DFT results

Calculations on Ag substituting for Cd (AgCd) (site 3 of 3) in triclinic cadmium gallium hafnium oxide Cd3Ga2HfO8 (P1, No. 1) (1 in every 6 substituted) with r2SCAN yield a ΔE_sub of 2.81 eV.
Calculations on a neutral Ni-on-Al antisite (next to 4 Al, 4 Nb and 4 Ni) in NbMoNi2Al4 (P-4m2) (32-atom cell, from the pure elements) with r2SCAN yield a defect formation enthalpy ΔHf of 0.36 eV.
Calculations on the (010) facet of rhombohedral Pb5S3Te2 (R-3m, No. 166) (6.5 Å thick layer) with HSE06 yield a calculated electronic band gap of 0.24 eV.
Calculations on a (010) slab of manganese palladium telluride MnPdTe4 (approximately 8 Å in thickness, {11-20}-oriented in the parent hexagonal frame, iron in place of the outermost manganese) with HSE06 yield an electron work function of 4.86 eV.
Calculations on monoclinic LiGaSTe (Cc, No. 9) with HSE06 yield a lattice parameter a of 8.444 Å, a cell parameter along the b axis of 8.476 Å, a c-axis lattice parameter of 6.780 Å, a mass per unit volume of 3.984 g/cc, a mean nearest-neighbour (NN) spacing of 2.417 Å and an average distance from Te to its 4 nearest neighbors of 2.694 Å.
With r2SCAN+rVV10+SOC, we obtain for Zn substituting for In (ZnIn) (next to 2 Ca, 8 In and 2 Rh) in orthorhombic intermetallic CaRhIn4 (Pmma, No. 51) (1 in every 16 substituted) a density of states N(E) averaged over approximately EF ± 0.4 eV of 0.295 states/eV per atom.
Calculations on monoclinic indium gallium aluminum phosphide InGaAlP3 (Cc, No. 9) with GW (G0W0@PBEsol) yield a calculated electronic band gap of 2.04 eV.
Calculations on a neutral Pt-on-Rh antisite (PtRh) in tetragonal intermetallic Rh2Pt (I4/mmm, No. 139) (in the platinum-rich limit, using a cell of 27 atoms) with r2SCAN+SOC yield a defect formation enthalpy ΔHf of -0.02 eV.
Calculations on Ga substituting for Zn in Cd2ZnSSe2 (Cmc21) (1 in 6) with r2SCAN+D3(BJ) (remark: doubtful: it includes the strain energy of another functional's geometry) yield a ΔE_sub of 1.44 eV.
With PBEsol, we obtain for monoclinic silver lanthanum gallium oxide Ag3La2GaO6 (C2/m, No. 12) a direction-averaged optical dielectric constant of 5.576 and a directionally averaged long-wavelength refractive index of 2.361.
Calculations on monoclinic gallium scandium aluminum nitride GaSc2Al2N5 (C2/m, No. 12) with PET-MAD-S 1.6+D3(BJ) (machine-learned potential) yield a bulk modulus of 233 GPa.
With r2SCAN, we obtain for SrCaNi3 (P3m1) a calculated electronic band gap of 0.00 eV.
Calculations on the (100) facet of monoclinic barium nickel phosphide BaNi3P2 (C2/m, No. 12) (6.6 Å thick layer) with WC yield a density of states N(E) averaged over approximately EF ± 0.2 eV of 0.629 states/eV per atom.
Calculations on the (0001) surface of Zn4Al (R-3m) (10.9 Å film) with LDA (remark: doubtful: it includes the strain energy of another functional's geometry) yield an E_surf of 0.92 J/m².
Experimentally, Ba (Im-3m) has a work function of 2.52 eV (thermionic). With LDA, we obtain for the (0001) facet of hcp Ba (P63/mmc, No. 194) (10.7 Å thick layer) an electron work function of 2.54 eV.
Experiment gives CdTe (F-43m) an electron affinity of 4.28 eV. With r2SCAN+rVV10, we obtain for the (10-10) facet of wurtzite CdTe (4.0 Å thick layer) an E_vac − E_CBM of 3.44 eV.